Computed values

crystal  symmetry  case  method  remark  result  experimental value
Ga₅InP₆  No. 25  -  GFN1-xTB (tight binding)  -  Debye temperature from elastic constants 358.7 K  -
VTiHfTe₆  No. 156  +0.8% biaxial strain in the (0001) plane  PBEsol+DMFT  -  maximum dynamically screened moment of a d shell in the paramagnetic state 1.602 μB; max. d-shell μ_inst 2.333 μB; quasi-particle mass in units of the bare band mass 2.400  -
La3B2C2As2  C2/m  -  HSE06  doubtful: it includes the strain energy of another functional's geometry  formation energy from the elements -0.62 eV/atom  -
C₆H₆N₂O₂Te  No. 2  +2% biaxial strain in the (001) plane  rVV10  -  harmonic average of the effective mass of holes over crystal directions 2.292 m_0; strain-induced change in total energy 0.425 meV atom⁻¹; mean in-plane stress (negative in compression) 0.312 GPa  -
AlIn₆Sb₇  No. 160  -  PET-OMAD-S (machine-learned potential)  -  isotropic shear modulus μ (Hill approximation) 21.30 GPa; modulus of elasticity (Hill average) 54.95 GPa; c11 74.35 GPa; c12 27.63 GPa; c13 25.93 GPa; c33 85.55 GPa  -
HfZr3Sb2P2  P3m1  -1.5% biaxial strain in the (10-10) plane  PBEsol  -  cell volume per atom 20.1 Å³/atom  -
Mg2ZnS2Te  P3m1  on the lattice of Mg2SnS2Te  HSE03  -  calculated smallest valence-to-conduction band gap at the same k-point 1.123 eV  -
Al₂Ag₂STe₃  No. 1  -  PET-OMat-S (machine-learned potential)  -  cell volume per atom 28.7 Å³/atom  -
NiRu₃  No. 25  -  PBEsol  -  min. optical phonon freq. at Γ (imag. as negative) 140.4 cm-1  -
In₂Sr₃O₅Se  No. 123  -  PBEsol  -  cell volume per atom 17.3 Å³/atom  -
Al₃Ru₄Mo  No. 47  -  PET-MAD-S 1.6 (machine-learned potential)  -  cell volume per atom 13.7 Å³/atom  -
Sn₆AuAg₂Ni₃Pd₃  No. 146  -  r2SCAN+rVV10  -  D(E) averaged from about 0.4 eV below to about 0.4 eV above E_F 0.328 states/eV per atom  -
Ni5Ge  Cmmm  -  PET-OMat-S (machine-learned potential)  without LO-TO splitting  highest phonon wavenumber at q = 0 (without LO–TO splitting) 282 cm-1  -
Pt₃MoS₈  No. 12  on the lattice of MoPt3Se8  r2SCAN+rVV10  doubtful: the average over energy may be far from the value at the Fermi level itself, and can even change the other way  D(E) averaged from about 0.4 eV below to about 0.4 eV above E_F 0.318 states/eV per atom  -
C₆H₁₈BGaO  No. 14  at 0.5 GPa  rVV10  -  cell volume per atom 8.1 Å³/atom  C6H18BGaO (P21/c) at ambient pressure: volume = 9.26 Å³/atom (190 K, diffraction)
AlRuNbMg  No. 216  -  r2SCAN  -  formation energy from the elements -0.39 eV/atom  -
Nb2Pt3  Immm  -  r2SCAN  -  a 2.802 Å; b-axis length 4.011 Å; lattice constant c 14.30 Å; density 15.94 g cm⁻³; average distance from each atom to its closest neighbor 2.777 Å  -
La₂RbKO₄  No. 187  -  MACE-MPA-0 (machine-learned potential)  -  isotropic shear modulus μ (Hill approximation) 33.08 GPa; modulus of elasticity (Hill average) 84.41 GPa; c11 147.2 GPa; c12 52.10 GPa; c13 21.04 GPa; c33 100.9 GPa  -
NiRuDy  No. 74  -  PBEsol  -  largest Ni–ligand distance in the first coordination shell 2.578 Å  -
CdAg₂SiS₂Se₂  No. 5  -0.8% uniaxial strain along [010]  B3LYP  -  calculated band gap 2.04 eV  -
Y₂SrBaO₅  No. 2  -1.5% biaxial strain in the (001) plane  PET-OMat-S (machine-learned potential)  -  cell volume per atom 16.8 Å³/atom  -
Ga₂TeS  No. 160  -2% uniaxial strain along [1-100]  r2SCAN+D3(BJ)  -  cell volume per atom 25.6 Å³/atom  -
MnRb₂CsO₄  No. 121  at 0.5 GPa  rMS-RPBEl  -  cell volume per atom 23.3 Å³/atom  -
AlCuAgHf  No. 216  -  r2SCAN  -  formation energy from the elements -0.19 eV/atom  -
Zn2SeTe  Cm  -  PBEsol  -  B_0 56 GPa  -
PtSnZrSe₆  No. 156  +2% biaxial strain in the (0001) plane  LDA  -  calculated band gap 0.00 eV  -
PbPd  No. 63  -  PBEsol  -  c13 79.65 GPa; c33 163.6 GPa; c44 44.20 GPa; ν_H 0.381; longitudinal sound velocity v_l (polycrystalline) 3.316 km s⁻¹; transverse sound velocity v_t of the polycrystalline aggregate 1.456 km s⁻¹  -
MgNaAsO₄  No. 82  -  WC  -  calculated band gap 3.83 eV  -
Li₃PSSe₃  No. 8  -  PET-OMAD-S (machine-learned potential)  -  isotropic shear modulus μ (Hill approximation) 9.35 GPa; modulus of elasticity (Hill average) 25.43 GPa; ν_H 0.359; longitudinal sound velocity v_l (polycrystalline) 3.709 km s⁻¹; transverse sound velocity v_t of the polycrystalline aggregate 1.739 km s⁻¹; Debye temperature from elastic constants 209.5 K  -
Ga₅AlN₅As  No. 156  at 12 GPa  rev-vdW-DF2  -  D(E) averaged from about 0.4 eV below to about 0.4 eV above E_F 0.148 states/eV per atom  -
Sn₃Ge₁₂Pb  No. 156  +1% uniaxial strain along [11-20]  r2SCAN+D3(BJ)  -  calculated band gap 0.00 eV  -
C16H22Br6F2P2Sn  P-1  -  DD-PBE0  -  calculated smallest valence-to-conduction band gap at the same k-point 3.726 eV  -